First-principles data

- D022 TaAl₃: DFT (r2SCAN) volume 15.6 Å³/atom [experimental value: volume 15.75 Å³/atom (293 K, diffraction)]
- MnAu2Ga (space group Fm-3m), on the lattice of MnCu2Ga: OFR2 density of states within about 0.2 eV of the Fermi level 0.320 states/eV per atom, mean Fermi velocity 8.610 10⁵ m/s, spin polarisation near the Fermi level -12.08 %, largest spin moment on one atom 3.326 μB
- MgMoN2 (space group P63/mmc), at 12 GPa: TM volume 9.2 Å³/atom [experimental value: MgMoN2 (P63/mmc) at ambient pressure: volume 9.68 Å³/atom (298 K, diffraction)]
- InSbO4 (space group I41/amd): MS2 calculated smallest direct gap 1.152 eV
- CaAg₂TiS₄ (space group I4̄): MACE-MPA-0 (machine-learned potential) (remark: without LO-TO splitting) highest zone-center phonon 381 cm-1
- ordered Ga₀.₅Al₀.₅As (space group P3m1), under biaxial strain of +0.5% in the (0001) plane: DFT (PBEsol) lowest optical phonon at the zone centre (negative if imaginary) 61.90 cm⁻¹, mean lattice thermal conductivity at 300 K 33.79 W/(m K), lattice thermal conductivity across the c axis at 300 K 35.67 W/(m K), mean lattice thermal conductivity at 300 K with a single isotope of each element 34.23 W/(m K) [experimental value: unstrained Ga0.5Al0.5As (alloy, F-43m): thermal conductivity 11 W/(m K) (alloy)]
- AlIn3P2Sb2 (space group Cm): DFT (PBEsol) (remark: doubtful: the gap is so narrow that the bands may be crossed or inverted) calculated band gap 0.14 eV
- TmBi₂O₄Br (space group P4/mmm), under biaxial strain of +1.5% in the (001) plane: hybrid DFT (HSE06) magnetic moment 0.25 μB/atom
- Pb3HgSe4 (space group P4/mmm): DFT (r2SCAN) density of states within about 0.2 eV of the Fermi level 0.107 states/eV per atom
- Cs₂GaF₅ (space group P4/mmm): hybrid DFT (HSE06) electron effective mass 0.56 m_e
- ordered Sr₀.₅Ca₀.₅SnO₃ (space group Amm2): hybrid DFT (HSE06) highest zone-centre vibration of the computed cell 697.1 cm⁻¹, energy of mixing from CaSnO3 and SrSnO3 in the Cmcm structure 5.329 meV/atom
- Mg₂SnGe₂O₈ (space group C2/m): OFR2 hole mass (harmonic mean over directions) 2.839 m_e
- MgLuYAl (space group F4̄3m), in the MgLaYAl lattice: DFT (LDA) density of states within about 0.2 eV of the Fermi level 0.616 states/eV per atom, mean Fermi velocity 3.897 10⁵ m/s
- GeSc4STe6 (space group P-3m1): PET-OMat-S (machine-learned potential) (remark: doubtful: it includes the strain energy of another functional's geometry) formation energy -1.06 eV/atom
- Au₂SiSe₃ (space group Cmc2₁): vdW-DF3-opt2 (remark: doubtful: it relaxed to a cell whose proportions differ from the given one's by over 8%) volume 25.0 Å³/atom
- ordered BaS₀.₅Se₀.₅ (space group R3̄m), under uniaxial strain of -1.6% in the [0001] direction: DFT (r2SCAN) calculated smallest direct gap 2.607 eV